hybrid DFT (HSE06) predicts that monoclinic Mg3GaN3 in Cc, #9 has a theoretical electronic band gap of 2.6 eV. hybrid DFT (HSE06) predicts that wurtzite-stannite Cu2CdGeS4 in Pmn21 has a theoretical electronic band gap of 1.7 eV. In experiments on it, the band gap is 2.05 eV (orthorhombic). hybrid DFT (HSE06) gives orthorhombic LiCu5Al6Te12 in P222_1, #17 a theoretical electronic band gap of 2.3 eV. hybrid DFT (HSE06) predicts that orthorhombic Sr3Sc2O6 in Cmcm, #63 has a theoretical electronic band gap of 4.0 eV. hybrid DFT (HSE06) gives CeCoB4 in Cmmm a theoretical electronic band gap of 0.0 eV. DFT (r2SCAN) gives trigonal TaMo2N3 in P3m1, #156 a theoretical electronic band gap of 0.0 eV. DFT (r2SCAN) gives trigonal BaNi9 in P-3, #147 a theoretical electronic band gap of 0.0 eV. DFT (r2SCAN) predicts that monoclinic LaYIrO5 in C2/m, #12 (spin-unpolarized) has a theoretical electronic band gap of 0.0 eV. G0W0 with spin-orbit coupling gives monoclinic antimony dioxide (SbO2) in C2, #5 a theoretical electronic band gap of 1.8 eV. Measurements on SbO2 (Pna21) find a band gap of 3.26 eV (powder, UV-vis absorption at room temperature). DFT (r2SCAN) predicts that chalcopyrite BeGeN2 has a theoretical electronic band gap of 3.8 eV. As measured, BeGeN2 (Pmc21) has a band gap of 4.9 eV (powder, diffuse reflectance). r2SCAN+U gives orthorhombic zirconium(IV) oxide (ZrO2) in Pbcn, #60 (spin-unpolarized) a theoretical electronic band gap of 4.8 eV. Experimentally, ZrO2 (phase not stated) has a band gap of 5.83 eV. hybrid DFT (HSE06) gives Fr2Te in P63/mmc a theoretical electronic band gap of 2.0 eV.